Calculated properties

[HSE06 hybrid DFT] RbMgScF6 [F-43m]: calculated minimum direct band gap = 9.23 eV
[r2SCAN meta-GGA] Si: silicon with 2 Al and 1 P added, and 4 Si removed, in charge state −2, structure 3bbe54: energy relative to the starting structure = -0.30 eV
[VASP (PBEsol with hybrid band edges)] GaSb–AlSb alloy (40% AlSb) doped with Be to 10^17.3 cm⁻³, grown at 450 °C, anion share 0.65 and a hydrogen partial pressure of 10^−3 bar, with a post-growth anneal at 350 °C: log10 p (cm^-3) = 17.26, log₁₀ of the charge carried by compensating defects in e per cm³ = 12.54, supersaturation (μ − μ_sat) = -0.473 eV
[r2SCAN+rVV10] CsCu₂ScBr₆ (cesium copper scandium bromide) [P1]: ΔE_f = -1.3 eV per atom
[a hybrid's calculation of manganese's light (HSE06 ΔSCF on r2SCAN+U's structure, scaled to measurement)] BaMgZnCl6 [Pc]: emission energy E_em of Mn²⁺ = 1.93 eV
[ΔSCF r2SCAN] OV⁰ in 3C-SiC with cap Ge+Ge and back C at (−2, −2, −2)% strain: zero-phonon line = 1.220 eV
[rev-vdW-DF2] PdSnF₈ (palladium tin fluoride) [C2/m], (100) slab: valence band maximum below the vacuum level = 9.4 eV
[HSE06 hybrid DFT] PtBe₅ intermetallic [F4̄3m]: calculated minimum direct band gap = 1.08 eV
[DFT (PBE)] CsIrSn4 [I4/mcm]: crystal density = 6.73 g/cm³, formation energy ΔE_cp relative to the most competing phases = 19 meV atom⁻¹, cohesive energy (E_coh) = 3.70 eV per atom, density of states at the Fermi level = 0.19 per eV per atom
[r2SCAN+rVV10] PbFCl-type yttrium oxychloride: ΔE_f = -3.5 eV per atom [measured: formation enthalpy -1005 kJ/mol (powder, 298 K, solution calorimetry in 4 N HCl)]
[r2SCAN+rVV10] GeIrS [Pca2₁]: V/N = 16 Å³ per atom
[r2SCAN meta-GGA] eulytite (bismuth orthosilicate): magnetic moment = 0.0 μB per atom